[DFT (PBEsol)] ZrRuAl (P31m): DOS within ~0.4 eV of EF = 0.683 states/eV per atom
[DFT (PBEsol)] V3Mo5 (Im-3m), neutral vanadium monovacancy, 32-atom simulation cell, Mo-rich chemical potentials: formation enthalpy = 3.60 eV
[DFT (LDA)] m-lanthanum orthoniobate: computed largest Eg near the Fermi energy = 3.836 eV, computed HOMO-LUMO gap = 3.836 eV; vs expt.: band gap 4.35 eV (monoclinic fergusonite, powder, UV-vis diffuse reflectance)
[DFT (r2SCAN)] Sc3AsSe2 (C2/m): cell volume per atom = 20.5 Å3/atom
[HSEsol] (100) NiCu surface (Pnma), slab thickness = 7.0 Å: computed Eg = 0.00 eV
[DFT (r2SCAN)] Sr3AsBi (Pmmn): me* = 0.23 m0
[r2SCAN+SOC] Ba2Al (P-62m): DOS within ~0.2 eV of EF = 1.188 states/eV per atom
[DFT (r2SCAN)] Sr2CaPt7Si2 (C2/m), neutral Pt vacancy (site 2 of 3), 36-atom cell: maximum displacement of a host atom from its unrelaxed position = 0.103 Å
[SG4] InGa2AlS6 (C2/c), neutral S vacancy (next to 1 Al, 1 Ga and 1 In), 40-atom cell: computed largest Eg near the Fermi energy = 1.050 eV, computed HOMO-LUMO gap = 1.050 eV
[hybrid DFT (HSE06)] (101) La3Cr2N6 surface (I4/mmm), slab thickness = 3.7 Å: computed Eg = 0.00 eV
[r2SCAN+D3(BJ)] Hf3Ti2Se9Te (P3m1), neutral Hf monovacancy (site 1 of 3), 45-atom cell, chemical potentials of the pure elements: formation enthalpy = 7.97 eV
[DFT (PBEsol)] (11-20) Mo2CSi surface (P-6m2), slab thickness = 7.4 Å: E_surf = 2.68 J/m^2